First-principles data

We ran PBEsol on Au(3 1 1) surface (12.5 Å thick layer) and found that its E_vac − E_F is 5.14 eV. In the lab, Au (Fm-3m) shows a work function of 5.22 eV.
We ran rVV10 on a 2D sheet of CoSBr (Pmmn) (layer count 1) and found that its E_vac − E_F is 5.90 eV.
We ran PBE on the (001) surface of SrSi2 (P4132) (4.9 Å film) and found that its E_vac − E_F is 3.33 eV.
We ran PBE on orthorhombic TiNiSi(0 0 1) surface (14.1 Å thick layer) and found that its E_vac − E_F is 3.87 eV.
When the (001) surface of In3GaBi4 (I-42m) (9.8 Å film) is calculated with PBEsol, the E_vac − E_F is 4.37 eV.
We ran LDA on a 2D sheet of rhombohedral graphite (C) (3-layer slab) (remark: doubtful) and found that its E_vac − E_F is 4.51 eV. In experiments on C (P63/mmc), the work function is 4.8 eV (film, 7 layers, Kelvin probe force microscopy in ultra-high vacuum).
When PtTe(10-10) surface (P63/mmc) (18.3 Å thick layer) is calculated with PBEsol, the E_vac − E_F is 4.70 eV.
When a 2D sheet of GeScSbSe4 (R3m) (2-layer slab) is calculated with vdW-DF-cx (remark: doubtful), the E_vac − E_F is 4.98 eV.
We ran r2SCAN+D3(BJ) on a (110)-oriented slab of ordered Mg0.5Cd0.5 (about 8 Å thick, with lead in place of the outermost cadmium) and found that its E_vac − E_F is 3.90 eV.
When RhNiAl2(1 1 0) surface (P4/mmm) (8.3 Å thick layer) is calculated with PBEsol, the E_vac − E_F is 4.85 eV.
We ran PBEsol+D3(BJ) on LiAg2Cd(1 1 0) surface (Fm-3m) (4.6 Å thick layer) and found that its E_vac − E_F is 3.75 eV.
When a 2D sheet of TiSnS2Te2 is calculated with HSEsol (remark: doubtful: this k-mesh is coarse for a metal), the E_vac − E_F is 5.62 eV.
We ran RPBE+D3 on NaCl-type SnAs(0 0 1) surface (17.1 Å thick layer) and found that its E_vac − E_F is 4.18 eV.
When BaPtSi3(1 0 0) surface (I4mm) (6.6 Å thick layer) is calculated with r2SCAN, the E_vac − E_F is 3.70 eV.
We ran PBE on the (11-20) surface of MoP (P-6m2) (6.4 Å film) and found that its E_vac − E_F is 4.53 eV.
When ZrMoP(10-10) surface (P-62m) (17.9 Å thick layer) is calculated with PBEsol, the E_vac − E_F is 3.79 eV.
We ran PBEsol on Ti3CN2(10-10) surface (P-3m1) (10.5 Å thick layer) and found that its E_vac − E_F is 3.89 eV.
We ran HSE06 on a 2D sheet of VSnS4 (P2/m) (3-layer slab) (remark: doubtful: this k-mesh is coarse for a metal) and found that its E_vac − E_F is 6.45 eV.
When alpha-WB(1 1 0) surface (I41/amd) (5.6 Å thick layer) is calculated with PBE, the E_vac − E_F is 4.74 eV.
We ran WC on ZnPb(1 1 0) surface (Pm-3m) (12.9 Å thick layer) and found that its E_vac − E_F is 3.72 eV.
When PdPtTe2(0 0 1) surface (C2/m) (13.6 Å thick layer) is calculated with PBEsol, the E_vac − E_F is 4.72 eV.
When a sheet of Hf2ZrNb2S10 is calculated with LDA, the E_vac − E_F is 5.94 eV.
When Pd(1 1 0) surface (6.9 Å thick layer) is calculated with LDA, the E_vac − E_F is 5.06 eV. In the lab, it shows a work function of 5.2 eV (single crystal, (110) face, photoemission).
We ran SCAN on a (111)-oriented slab of ZrIr3 (about 9 Å thick, with cadmium in place of the outermost iridium) and found that its E_vac − E_F is 4.33 eV.